Crystal  Space group  System  Theory  Remark  Result  experiment
P2WO8  P-1  H substituting for O (site 4 of 6), 1 in 32  r2SCAN  doubtful: differences from other cells or methods may come from unequal k-meshes, smearings or other settings  largest spin moment on one atom 0.206 μB  -
Cu2SiS3  Cmc2_1  Co dopant on a Si site, Co doping level: 16.7%  HSE06  -  largest spin moment on one atom 2.186 μB  -
PbSb2O6-type MnSb2O6  -  -  AM05+U  -  largest spin moment on one atom 4.653 μB  MnSb2O6 (trigonal chiral P321): ordered moment = 4.6 μB (for Mn, 2.6 K, neutron powder diffraction)
NiPO4  I4_1md  -  SCAN0  -  largest spin moment on one atom 1.166 μB  -
CrMoCN(11-20) slab  P-3m1  6.9 Å slab  r²SCAN+rVV10  doubtful: differences from other cells or methods may come from unequal k-meshes, smearings or other settings  largest spin moment on one atom 1.980 μB  -
Cs2SrMnBr6  P-3m1  -  PBEsol  -  largest spin moment on one atom 4.475 μB  -
Cu4As4ClF19  P1  -  PBEsol+D3(BJ)  not the ground state  largest spin moment on one atom 0.001 μB  -
Ba3Cu2O5  -  slab cut parallel to the (010) plane, ca. 8 Å thick, in the ordered crystal's own setting, outermost Ba sites occupied by Sr  r2SCAN  -  largest spin moment on one atom 0.277 μB  -
La3Cr2N6  I4/mmm  -  HSE06  doubtful  largest spin moment on one atom 1.507 μB  -
RbGdTe4  P4/nbm  -  PBEsol  doubtful  largest spin moment on one atom 6.960 μB  -
Mn2CuAs2O8  P-1  (001) surface, 12.3 Å film  r²SCAN+rVV10  -  largest spin moment on one atom 4.307 μB  -
KIrF6  R-3m  (11-20) surface, 15.2 Å film  LDA  -  largest spin moment on one atom 1.187 μB  -
CsCrTe2  R-3m  -  PBEsol+SOC  -  largest spin moment on one atom 3.157 μB; largest orbital moment on one atom, in size 0.034 μB  -
Mn2FeTaO6  R3  -  LDA+U  -  largest spin moment on one atom 4.563 μB  -
BaRhBiO6(11-20) slab  P312  8.1 Å slab  LDA  -  largest spin moment on one atom 0.331 μB  -
Rb4IrO4(100) slab  I4/m  16.3 Å slab  LDA  not the ground state  largest spin moment on one atom 1.535 μB  -
DyAgTe2  P-421m  -  N12-SX  -  largest spin moment on one atom 4.965 μB  -
CrVP2O8F2  P-1  -  MGGAC  -  largest spin moment on one atom 2.814 μB  -
Rb2RhCo2S4  Fmmm  (110) surface, 7.4 Å film  LDA  -  largest spin moment on one atom 1.764 μB  -
La2Se2HF  P-6m2  Ti dopant on a La site (next to 3 H), on 1 of 8 sublattice sites  r2SCAN  doubtful  largest spin moment on one atom 0.716 μB  -
CrZnSF5  P1  -  r2SCAN  -  largest spin moment on one atom 2.540 μB  -
K2UF6  P-62m  (10-10) surface, 5.7 Å film  r2SCAN  -  largest spin moment on one atom 1.676 μB  -
MnHgC4N4S4  P1  -  Hartree-Fock  -  largest spin moment on one atom 4.447 μB  -
La2CoNiO6  R-3  -  r2SCAN  -  largest spin moment on one atom 1.470 μB  -